How well do first-principles methods describe KSrCO3F (P-6m2)?

### Lattice constant a
| source | value | notes |
|---|---|---|
| measured | 5.26 Å | 293 K, diffraction |
| PBE | 5.327 Å | calculated |
| PBEsol | 5.238 Å | calculated |
| r2SCAN | 5.252 Å | calculated |

### Volume
| source | value | notes |
|---|---|---|
| measured | 16.07 Å³/atom | 293 K, diffraction |
| PBE | 16.73 Å³/atom | calculated |
| LDA | 14.87 Å³/atom | calculated |
| SevenNet-0+D3(BJ) (machine-learned potential) | 16.21 Å³/atom | calculated |
| PBEsol | 15.85 Å³/atom | calculated |
| SevenNet-l3i5+D3(BJ) (machine-learned potential) | 16.27 Å³/atom | calculated |
| PET-MAD-S 1.6 (machine-learned potential) | 15.98 Å³/atom | calculated |
| PET-MAD-S 1.6+D3(BJ) (machine-learned potential) | 15.77 Å³/atom | calculated |
| PET-OMAD-S (machine-learned potential) | 15.89 Å³/atom | calculated |
| r2SCAN | 16.04 Å³/atom | calculated |
| PET-OMat-S (machine-learned potential) | 16.7 Å³/atom | calculated |
| CHGNet 0.3.0 (machine-learned potential) | 16.62 Å³/atom | calculated |
| WC | 15.9 Å³/atom | calculated |
| r²SCAN+D3(BJ)-ATM | 15.88 Å³/atom | calculated |
| MS2 | 16.07 Å³/atom | calculated |

### Lattice constant c
| source | value | notes |
|---|---|---|
| measured | 4.696 Å | - |
| PBEsol | 4.695 Å | calculated |
| r2SCAN | 4.716 Å | calculated |
| PBE | 4.766 Å | calculated |

### Band gap
| source | value | notes |
|---|---|---|
| measured | 6.36 eV | optical gap, single crystal, UV transmission cut-off wavelength |
| r²SCAN+D3(BJ)-ATM | 4.75 eV | calculated |
| WC | 4.21 eV | calculated |
| r2SCAN | 4.72 eV | calculated |
| LAK | 4.22 eV | calculated |
| GW (G0W0@PBE) | 6.75 eV | calculated |
| PBEsol | 4.18 eV | calculated |
| HSE06 | 5.91 eV | calculated |
| SCAN | 4.68 eV | calculated |
| PBE | 4.10 eV | calculated |
| PBEsol+D3(BJ) | 4.05 eV | calculated |
| AM05 | 4.26 eV | calculated |
| GW (G0W0@r²SCAN) | 7.57 eV | calculated |
| LDA | 4.07 eV | calculated |
| rSCAN | 4.71 eV | calculated |